DFT results

Formula & Space group & Case & experiment & Method & Remark & Result \\
\hline
Na$_6$GaAlF$_{12}$ & R$\bar{3}$m & - & - & DFT-PBEsol & doubtful & hole mass (harmonic mean over directions) 3.711 m_e \\
ScGaN$_2$ & P4/mmm & - & - & DFT-HSE06 & - & calculated band gap 0.68 eV \\
La$_2$CoSnO$_6$ & Fm$\bar{3}$m & - & - & DFT-PBEsol & - & density of states within about 0.2 eV of the Fermi level 0.603 states/eV per atom; spin polarisation near the Fermi level -92.54 %; largest spin moment on one atom 2.474 μB \\
La$_2$ZrTiO$_7$ & Cmc2$_1$ & +1% uniaxial strain along [100] & - & DFT (LDA) & - & calculated smallest direct gap 2.864 eV \\
MgZnSn$_2$O$_6$ & R3 & - & - & DFT-r2SCAN & - & calculated smallest direct gap 2.838 eV \\
BaSr$_2$Ti$_3$O$_9$ & P4/mmm & -1.5% uniaxial strain along [110] & - & DFT-PBEsol & - & calculated smallest direct gap 1.974 eV \\
Ga$_7$N$_3$As$_3$P & R3m & - & - & DFT (LDA) & - & volume 16.9 Å³/atom \\
Ta2NbTiSi4 & Pmm2 & - & - & optB88-vdW & - & calculated band gap 0.00 eV \\
FeSbI & Pmn2$_1$ & - & - & DFT-PBEsol & - & volume 21.2 Å³/atom \\
MgZr$_2$O$_5$ & Cmcm & -0.75% biaxial strain in the (001) plane & - & DFT-PBEsol & - & volume 13.2 Å³/atom \\
CoPt$_3$Cu$_2$ & P3m1 & -3% biaxial strain in the (11-20) plane & - & DFT-PBEsol & - & density of states within about 0.2 eV of the Fermi level 0.760 states/eV per atom; spin polarisation near the Fermi level -38.33 %; largest spin moment on one atom 1.788 μB; mean in-plane stress, positive in tension -12.57 GPa \\
W$_2$MoS$_3$Se$_3$ & Cm & +0.8% biaxial strain in the (001) plane & - & optB88-vdW & - & calculated smallest direct gap 1.499 eV \\
Sn$_4$S$_5$Se$_3$ & Cm & -1% biaxial strain in the (001) plane & - & DFT-PBEsol & doubtful & hole mass (harmonic mean over directions) 0.560 m_e \\
3C-elemental silver & - & - & volume = 17.05 Å³/atom (293 K, diffraction) & DFT-PBEsol & - & volume 16.6 Å³/atom \\
Nb$_2$S$_3$Se & - & 2D sheet & - & DFT-PBE & doubtful & work function 5.85 eV \\
SnZn$_2$Te$_3$ & I4/mmm & - & - & DFT-PBE & - & volume 26.8 Å³/atom \\
2H-tungsten telluride & P6$_3$/mmc & - & - & DFT (LDA) & - & elastic constant C33 74.28 GPa; elastic constant C44 32.29 GPa; Poisson's ratio (Hill average) 0.184 \\
MnFePd$_3$Ni$_3$ & P4mm & - & - & rSCAN & - & magnetic moment 1.27 μB/atom \\
WMoTeSe$_3$ & P1 & +2% uniaxial strain along [001] & - & r2SCAN+rVV10 & - & volume 22.2 Å³/atom \\
Pb$_2$TeS & P4/mmm & - & - & PET-OMat-S (machine-learned potential) & - & bulk modulus 47 GPa \\
ScSbTe$_3$ & - & 2D sheet & - & WC & doubtful: the k-points may have missed a band edge, or a crossing of bands & calculated band gap 1.06 eV \\
AlB$_3$N$_4$ & Imm2 & at 4 GPa & - & PBE+D3(BJ) & - & volume 9.4 Å³/atom \\
WMoO$_6$ & P2$_1$/m & - & - & HSEsol & - & calculated band gap 2.47 eV \\
NaScNb2O6 & P4/mmm & - & - & DFT-PBE & - & volume 12.6 Å³/atom \\
Ag$_2$In$_2$SSe$_3$ & C2 & -1.5% uniaxial strain along [100] & - & DFT (LDA) & - & volume 25.5 Å³/atom \\
rutile molybdenum dioxide & P4$_2$/mnm & - & volume = 11.02 Å³/atom (diffraction) & SevenNet-0 (machine-learned potential) & doubtful: it relaxed to a cell whose proportions differ from the given one's by over 8% & volume 12.2 Å³/atom \\
PbSnI$_4$ & R$\bar{3}$m & - & - & DFT (LDA) & - & bulk modulus 17 GPa \\
Mg$_2$Co$_3$Ni$_3$C$_2$ & P4mm & - & - & DFT-PBEsol & - & volume 10.6 Å³/atom \\
platinum(IV) oxide & - & 2D sheet & - & DFT-HSE06 & - & calculated band gap 3.30 eV \\
SmSbTe & P4/nmm & - & - & WC & - & density of states within about 0.2 eV of the Fermi level 2.691 states/eV per atom; spin polarisation near the Fermi level 81.96 %; largest spin moment on one atom 5.455 μB \\
Ta$_3$Mo$_3$C$_4$ & P3m1 & - & - & DFT (LDA) & - & density of states within about 0.4 eV of the Fermi level 0.477 states/eV per atom \\
CoNi$_3$Si$_4$ & R3 & -0.5% biaxial strain in the (0001) plane & - & DFT-PBEsol & - & strain normal to the (0001) plane 0.465 % \\